Simulation summary

When ordered Sn0.25Ge0.375Si0.375 (Cm, #8) is calculated with PET-MAD-S 1.6 (machine-learned potential), the bulk modulus is 64 GPa.
When C40 CrSi2 is calculated with GGA-PBE, the bulk modulus is 195 GPa. Measurements on it find a bulk modulus of 172 GPa (single crystal).
When rhombohedral GeSe is calculated with PET-MAD-S 1.6 (machine-learned potential), the bulk modulus is 31 GPa. Experimentally, GeSe (Pnma) has a bulk modulus of 37.9 GPa.
We ran EAM (force field) on CoPd3Ni2 (Amm2, #38) and found that its bulk modulus is 161 GPa.
When ordered CoSe0.5S0.5 (P-6m2, #187) is calculated with GGA-PBEsol, the bulk modulus is 169 GPa.
When LiPdCd2 (Fm-3m) (at 5 GPa) is calculated with GGA-PBEsol, the bulk modulus is 113 GPa.
When RbSbP2 (Fd-3m) is calculated with SevenNet-l3i5 (machine-learned potential), the bulk modulus is 115 GPa.
We ran PET-OMAD-S (machine-learned potential) on Al3As2Sb (P3m1, #156) and found that its bulk modulus is 61 GPa.
We ran GFN1-xTB (tight binding) on ordered Ga0.8Al0.2P (R3m, #160) and found that its bulk modulus is 69 GPa.
When Ru2Pd2GeSi3 (Pm) is calculated with PET-OMat-S (machine-learned potential), the bulk modulus is 158 GPa.
We ran SevenNet-0 (machine-learned potential) on MnCoNi2 (Pmmm, #47) and found that its bulk modulus is 131 GPa.
When ordered CdTe0.25Se0.5S0.25 (P-42m, #111) is calculated with GGA-PBEsol, the bulk modulus is 51 GPa.
When IrCo2PtSi4 (Pm, #6) is calculated with MACE-MPA-0 (machine-learned potential), the bulk modulus is 189 GPa.
We ran GGA-PBEsol on Hg3SeTe2 (I-4m2) (on the lattice of Cd3SeTe2) and found that its bulk modulus is 49 GPa.
We ran MACE-MPA-0 (machine-learned potential) on GaAlO3 (Pm-3m, #221) and found that its bulk modulus is 151 GPa.
When cubic CdSe (F-43m, #216) is calculated with GGA-PBEsol, the bulk modulus is 53 GPa. Measurements on CdSe (P63mc) find a bulk modulus of 53 GPa.
We ran SevenNet-l3i5 (machine-learned potential) on HfWN2 (P-6, #174) and found that its bulk modulus is 267 GPa.
We ran SevenNet-l3i5+D3(BJ) (machine-learned potential) on Ba2PbTiO6 (Fm-3m, #225) and found that its bulk modulus is 142 GPa.
We ran MACE-MPA-0 (machine-learned potential) on argutite (GeO2) and found that its bulk modulus is 204 GPa. Measurements on it find a bulk modulus of 247 GPa (powder, diamond-anvil X-ray diffraction).
We ran GGA-PBEsol on Ag2TaNbO6 (R-3) and found that its bulk modulus is 195 GPa.
We ran PET-OMat-S (machine-learned potential) on La2Co3Cu3 (Pmmm) and found that its bulk modulus is 88 GPa.
We ran PET-OMAD-S (machine-learned potential) on GaVO4 (Cmmm, #65) and found that its bulk modulus is 193 GPa.
When ordered HgS0.6Se0.4 (R3m, #160) is calculated with MACE-MPA-0 (machine-learned potential), the bulk modulus is 44 GPa.
When Fe2Co3Ni3 (Pmmm) is calculated with PET-OMat-S (machine-learned potential), the bulk modulus is 181 GPa.
When ordered NiIn0.25Ga0.25Al0.5 (Pmmm, #47) is calculated with PET-OMat-S (machine-learned potential), the bulk modulus is 141 GPa.
We ran PBE+D3(BJ) on Janus SnSSe and found that its bulk modulus is 35 GPa.
When TaNbP2 (Imm2) is calculated with GGA-PBEsol, the bulk modulus is 212 GPa.
We ran SevenNet-l3i5 (machine-learned potential) on ordered Si0.25Ge0.75S2 (C2, #5) and found that its bulk modulus is 18 GPa.
We ran PET-OMat-S (machine-learned potential) on MgCuO2 (Pmn21) and found that its bulk modulus is 122 GPa.
We ran GGA-PBEsol on InAuAl2P4 (Pmm2, #25) and found that its bulk modulus is 82 GPa.
When Li2F (P-3m1, #164) is calculated with GGA-PBE, the bulk modulus is 32 GPa.
We ran GGA-PBE on YSc2N3 (Cmcm, #63) and found that its bulk modulus is 179 GPa.